First-principles data

PET-OMat-S (machine-learned potential) gives ordered Cd0.5Hg0.5S0.75Se0.25 [P3m1] a bulk modulus of 49 GPa. MACE-MPA-0 (machine-learned potential) predicts that Mo4IrPt2Ag [Pmm2] (-0.75% biaxial strain in the (001) plane) has an energy relative to the unstrained cell of 2.897 meV/atom and a mean in-plane stress, positive in tension of -4.083 GPa. PBE+D3(BJ) predicts that ordered Sb2S1.5Se1.5 [Pm] has a formation energy of -0.32 eV per atom. Experiment gives unstrained Ti2N (I41/amd) a volume of 12.58 Å³/atom (diffraction). PBEsol gives delta′-dititanium nitride (-2.4% biaxial strain in the (001) plane) a volume of 11.9 Å³ per atom. PET-OMat-S (machine-learned potential) gives In2AlPAs2 [Cm] (at 4.5 GPa) a volume of 24.6 Å³ per atom. SevenNet-l3i5 (machine-learned potential) gives ZrTiN2 [P4/mmm] (-0.5% biaxial strain in the (110) plane) a volume of 11.0 Å³ per atom. r2SCAN predicts that SnHfO4 [P-42_1m] (+1.5% uniaxial strain along [110]) has a mean electron effective mass of 0.42 electron masses. PBEsol predicts that cubic K2SnBr6 [Fm-3m] (+1.6% biaxial strain in the (001) plane, other dimensions held) has an energy relative to the unstrained cell of 1.188 meV/atom and a mean in-plane stress, positive in tension of 0.434 GPa. PBEsol gives RuCo2NiSi8 [Cmmm] (at 5 GPa) a density of states within about 0.4 eV of the Fermi level of 0.313 states/eV per atom. LDA predicts that NbCu [P6_3/mmc] has a mean Fermi velocity of 2.783 10⁵ m/s. LDA predicts that Hf2IrAgSn2 [R3m] (+1.6% uniaxial strain along [1-100]) has a mean transverse strain of -0.458 %. RPBE predicts that Cd6S5Se [Cm] (+3% biaxial strain in the (001) plane) has a calculated band gap of 0.97 eV. PET-OMAD-S (machine-learned potential) gives ordered Hf0.25Zr0.5Ti0.25Si [Pm] (-3% biaxial strain in the (001) plane) an energy relative to the unstrained cell of 29.82 meV/atom and a mean in-plane stress, positive in tension of -10.12 GPa. HSE06 predicts that ordered In0.25Ga0.25Al0.5N [P-42m] has a calculated band gap of 2.96 eV. PET-OMat-S (machine-learned potential) predicts that ordered InP0.5As0.5 [Cm] has a formation energy of -0.23 eV per atom. PBE gives RuMo7 [P2/m] a volume of 15.5 Å³ per atom. SevenNet-l3i5 (machine-learned potential) predicts that GaAlAsSb [P3m1] has a formation energy of -0.27 eV per atom. PBE gives TiTaNb4N6 [P3m1] a volume of 10.6 Å³ per atom. r2SCAN predicts that Nb4CP3 [P3m1] has a volume of 14.9 Å³ per atom. PBE predicts that Pt3NiSi4 [Pm] (-1% biaxial strain in the (001) plane) has a density of states within about 0.2 eV of the Fermi level of 0.290 states/eV per atom, an energy relative to the unstrained cell of 2.567 meV/atom and a mean in-plane stress, positive in tension of -2.757 GPa. CHGNet 0.3.0 (machine-learned potential) predicts that ordered W0.6Mo0.4Si2 [Fmmm] (+3.6% shear strain between [100] and [001]) has an energy relative to the unstrained cell of 0.610 meV/atom and a shear stress of 0.458 GPa. LDA predicts that an atomically thin sheet of GeSb2S4 (on the lattice of GeSb2Se4) (remark: doubtful) has a work function of 6.40 eV. HSE06 gives Sr2NiTeO6 [I4/m] (+1% uniaxial strain along [001]) (remark: not the ground state) a net magnetic moment of 0.20 μB per atom. SevenNet-l3i5 (machine-learned potential) predicts that ZrNbN2 [P4/mmm] (-2.4% biaxial strain in the (110) plane) (remark: without LO-TO splitting) has a highest zone-center phonon frequency of 541 cm⁻¹.